Calculated properties

Compound & Space group & Case & Functional & Remark & Result & lab value \\
\hline
InGeSbTe4 & I-4m2 & - & PBEsol & - & a 5.986 Å; lattice parameter c 11.76 Å; D_calc 6.459 g/cm^3; avg. NN distance rNN 2.953 Å & InGeSbTe4 (trigonal): density 6.4722 g/cm³ (X-ray density from lattice parameters) \\
Pt₃SSe₅ & - & two-dimensional structure & PBEsol & doubtful & E_vac − E_CBM 4.46 eV & - \\
NaBa₃BiO₆ & R-3c & uniaxial strain ∥ [1-100]: +2%, transverse dimensions constant & LDA & doubtful & directionally averaged hole effective mass (harmonic mean) 1.952 m_0 & - \\
gold (Au) & - & - & r2SCAN & - & bulk modulus K 154 GPa & bulk modulus 173.2 GPa (fcc, 293 K) \\
matlockite (PbFCl) & P4/nmm & +3% equibiaxial strain in (001) & RPBE & - & electron effective mass 0.47 m_0 & - \\
SnCdO₂ & P4mm & - & PBE+D3(BJ) & - & mean atomic volume 17.0 A^3/atom & - \\
ordered Mg₀.₂Cd₀.₄Zn₀.₄Te & Imm2 & +1% equibiaxial strain in (001) & PET-OMAD-S (machine-learned potential) & - & strain energy 0.865 meV/atom; average in-plane stress (tensile positive) 0.439 GPa & - \\
RuIrNi₂Al₄ & R-3m & - & LDA & doubtful: it includes the strain energy of another functional's geometry & ΔHf -0.70 eV/atom & - \\
Dy4Ni9Ge2Si3 & R-3m & - & PBE & - & ΔHf -0.63 eV/atom & - \\
CuSbS2 & Pnma & +1.8% shear strain between [100] and [001] & HSE06 & - & calculated lowest direct band-gap energy E_dir 1.814 eV & unstrained CuSbS2 (Pnma): smallest direct gap 1.6 eV (300 K, optical absorption) \\
α-silicon nitride & - & -3.6% biaxial strain in (0001), no Poisson relaxation & PBE & - & calculated lowest direct band-gap energy E_dir 5.188 eV & unstrained Si3N4 (P31c): optical gap 5.6 eV (powder, diffuse reflectance edge) \\
CaLaAlO4 & I4mm & +3% biaxial strain in the (110) plane & MACE-MPA-0 (machine-learned potential) & - & mean atomic volume 12.8 A^3/atom & - \\
indium nitride (InN) & - & - & GFN1-xTB (tight binding) & - & bulk modulus K 77 GPa & bulk modulus 144 GPa (wurtzite, X-ray diffraction) \\
NbZrSnO₆ & P3m1 & - & MACE-MPA-0 (machine-learned potential) & without LO-TO splitting & highest Γ-point phonon frequency 609 cm-1 & - \\
ordered Sn₀.₂₅Ge₀.₇₅Br₂ & P-6m2 & - & LDA & doubtful: it includes the strain energy of another functional's geometry & ΔHf -0.74 eV/atom & - \\
alpha-tungsten trioxide & P4/ncc & - & PBE & - & calculated bandgap 0.78 eV & WO3 (phase not stated): band gap 2.8 eV (indirect, approximate) \\
PdAu₂Ag₂Sb & P-4m2 & - & SCAN & - & electronic density of states near the Fermi level (within about 0.2 eV) 0.396 states/eV per atom & - \\
Ag₆SnSb & Pmm2 & +3% equibiaxial strain in (001) & PBE & doubtful & strain energy 9.818 meV/atom & - \\
2H delafossite silver cobalt oxide & - & +2.25% equibiaxial strain in (0001) & r2SCAN & without LO-TO splitting & highest Γ-point phonon frequency 669 cm-1 & - \\
ordered PbHgSe₀.₅Te₁.₅ & Cm & +1.2% [010] uniaxial strain & SevenNet-0 (machine-learned potential) & - & mean atomic volume 35.9 A^3/atom & - \\
YScN2 & P2/m & - & PBEsol & - & mean atomic volume 12.8 A^3/atom & - \\
copper indium diselenide (CuInSe₂) & P-4m2 & +2% equibiaxial strain in (001) & PBEsol & - & lowest q = 0 optical phonon frequency ν_opt (minus sign if imaginary) 50.98 cm-1 & - \\
ScIn₂GaO₆ & R3 & - & PBE & - & mean atomic volume 12.1 A^3/atom & - \\
ordered TiVSi₁.₅Ge₀.₅ & Pm & -1.2% [100] uniaxial strain & PBE & - & electronic density of states near the Fermi level (within about 0.2 eV) 0.720 states/eV per atom; strain energy 1.713 meV/atom; applied uniaxial stress (σ > 0 for tension) -3.126 GPa & - \\
Na₃ScAs₂ & Cmmm & under 8 GPa & r2SCAN & - & electronic density of states near the Fermi level (within about 0.2 eV) 0.273 states/eV per atom & - \\
ordered Sc₀.₅In₀.₅N & P4/mmm & - & PBEsol & doubtful & low-frequency dielectric constant 62.6 & - \\
FeCoO2 & P2/m & -2.25% biaxial strain in the (100) plane, other dimensions held & PBEsol & - & largest on-site spin moment 3.381 Bohr magnetons; average in-plane stress (tensile positive) -11.52 GPa & - \\
TaZrCN & P3m1 & -1.2% [1-100] uniaxial strain & r²SCAN+D3(BJ)-ATM & - & electronic density of states near the Fermi level (within about 0.2 eV) 0.670 states/eV per atom; Fermi velocity averaged over the Fermi surface 2.978 10⁵ m/s; strain energy 2.182 meV/atom; applied uniaxial stress (σ > 0 for tension) -5.026 GPa & - \\
ordered Ge₀.₂₅Sn₀.₇₅O₂ & C2/m & - & PBEsol & - & calculated lowest direct band-gap energy E_dir 0.917 eV & - \\
ordered In₀.₅Al₀.₅P₀.₅Sb₀.₅ & P3m1 & -1.6% equibiaxial strain in (10-10) & LDA & - & calculated bandgap 0.00 eV & - \\
Fe3Co3Pt2 & Pmmm & +0.75% uniaxial strain along [100] & PBEsol & - & calculated bandgap 0.00 eV & - \\
HfTiVN3 & P3m1 & - & PBEsol & - & electronic density of states near the Fermi level (within about 0.4 eV) 0.508 states/eV per atom & - \\